Computed values

With HSE12s, we obtain for Hf5NbPd4Al6 (space group Amm2, no. 38) a cell volume per atom of 18.0 A^3/atom.

Calculations on CaPb4TeSe4 (space group I4/m, no. 87) with PBEsol yield a cell volume per atom of 29.0 A^3/atom.

When FeCr2S4 (Fd-3m) is measured, the volume is 17.85 Å³/atom (diffraction). With PBEsol, we obtain for FeCr2S4 (space group C2/m) a cell volume per atom of 12.9 A^3/atom.

Calculations on ordered AcOBr0.5Cl0.5 (space group P4mm, no. 99) with PBEsol yield a cell volume per atom of 21.7 A^3/atom.